We ran DFT-PBE on TiO2 [P42/nmc] (remark: without LO-TO splitting) and found that its highest optical phonon frequency at Γ is 633 1/cm. In the lab, TiO2 (rutile, P42/mnm) shows a highest zone-centre phonon of 826 cm⁻¹ (Raman).

We ran PET-OMat-S (machine-learned potential) on TiTaMo2 [P4/mmm, tetragonal] (remark: without LO-TO splitting) and found that its highest optical phonon frequency at Γ is 268 1/cm.

When a nanosheet of Sc6SSe4Te4 is calculated with DFT (r2SCAN), the average nearest-neighbour interatomic distance is 2.739 Å, the vertical height h between the lowest and highest atoms is 6.656 Å, the length of lattice vector a is 6.841 Å, the b-axis length is 11.85 Å and the ⟨d⟩ from the Sc site to its 6 NNs is 2.795 Å.

We ran HSE06@PBE on TlAlTe2 [I4/mcm] and found that its calculated lowest direct bandgap is 1.013 eV.

When NiAg [R-3m, rhombohedral] is calculated with EAM (force field), the lowest Γ-point phonon frequency excluding acoustic modes (imaginary reported as negative) is 94.12 1/cm.

When HfCoNiSi2 [I-4m2] is calculated with DFT-PBEsol, the length of lattice vector a is 3.688 Å, the c-axis length is 9.630 Å, the ρ is 8.933 g/cm³, the average nearest-neighbour interatomic distance is 2.356 Å, the shortest bond length from Hf to its first coordination sphere is 2.849 Å and the longest Hf bond length in the first coordination shell is 3.032 Å.

When BaCu3O4 [Cmmm, orthorhombic] (under +3.6% shear between [100] and [001]) is calculated with DFT (LDA), the average nearest-neighbour interatomic distance is 2.001 Å, the shortest bond length from Cu to its first coordination sphere is 1.887 Å and the longest Cu bond length in the first coordination shell is 1.926 Å.

When HfTi7Si8 [Pm] (-2.4% uniaxial strain along [100], other dimensions held) is calculated with PET-MAD-S 1.6 (machine-learned potential), the strain energy is 8.412 meV atom⁻¹ and the axial stress under uniaxial loading (tensile positive) is -7.580 GPa.

We ran DFT-PBEsol on Ce3SnO8 [C2/m, monoclinic] and found that its B_0 is 189 GPa.

We ran r2SCANh on NiCdTi2O6 [R3, rhombohedral] and found that its calculated bandgap energy is 3.93 eV.

We ran DFT-PBEsol on ordered ZnSe0.5Te0.5 [Pm, monoclinic] (Pm chemical order, 56% hetero-pairs) and found that its V/N is 24.9 A^3/atom.

When KNbO3 [Pm-3m] (-0.8% uniaxial strain along [111]) is calculated with DFT-PBE (remark: doubtful), the harmonic mean of the directional hole effective masses is 1.516 m_e.

When ordered Mg0.4Cd0.2Zn0.4O [R3m, rhombohedral] (R3m chemical order, 10% hetero-pairs) is calculated with DFT-PBE, the total energy with respect to the R3m configuration with 40% unlike-atom pairs is -0.274 meV atom⁻¹.

When ordered PbS0.5Se0.5 [P4/mmm, tetragonal] ((110) biaxial strain, ε = -2.4%) is calculated with PET-OMat-S (machine-learned potential), the V/N is 27.4 A^3/atom.

We ran MS2 on ordered Si0.5Ge0.5 [P6_3/mmc, hexagonal] (remark: doubtful: it includes the strain energy of another functional's geometry) and found that its E_form is 0.47 eV/atom.

When HfMoCSi [R3m, rhombohedral] is calculated with DFT (r2SCAN), the E_form is -0.42 eV/atom.

When Pt3Cu [Pmmm, orthorhombic] (P = 7.5 GPa) is calculated with PET-MAD-S 1.6 (machine-learned potential) (remark: without LO-TO splitting), the highest optical phonon frequency at Γ is 218 1/cm.

We ran DFT-PBE on ordered Ta1.5Nb1.5CN2 [Cm, monoclinic] (P = 2.5 GPa) and found that its near-Fermi-level density of states (DOS, window half-width ≈ 0.4 eV) is 0.333 states/eV per atom.

We ran PET-OMat-S (machine-learned potential) on ordered Mg0.5Hg0.5S0.25Te0.75 [Pmm2, orthorhombic] and found that its V/N is 32.7 A^3/atom.

We ran rev-vdW-DF2 on Ge2SbGaTe5 [P3m1] and found that its near-Fermi-level density of states (DOS, window half-width ≈ 0.2 eV) is 0.299 states/eV per atom.

We ran DFT-PBEsol on ScBiO2Te [I4mm, tetragonal] and found that its ρ is 7.701 g/cm³, its average nearest-neighbour interatomic distance is 2.394 Å, its length of lattice vector a is 3.815 Å, its c-axis length is 12.26 Å and its ⟨d⟩ from the Te site to its 12 NNs is 3.357 Å.

We ran rSCAN on ordered AlSb0.25As0.75 [P-43m, cubic] and found that its E_form is -0.52 eV/atom.

We ran DFT (LDA) on ordered Ta0.5Nb0.5Co3 [P4/mmm, tetragonal] ((001) biaxial strain, ε = -1.6%) and found that its near-Fermi-level density of states (DOS, window half-width ≈ 0.2 eV) is 1.024 states/eV per atom.

When LiBaLaTeO6 [F-43m, cubic] (P = 4 GPa) is calculated with DFT (r2SCAN) (remark: doubtful), the average electron effective mass is 2.17 m_e.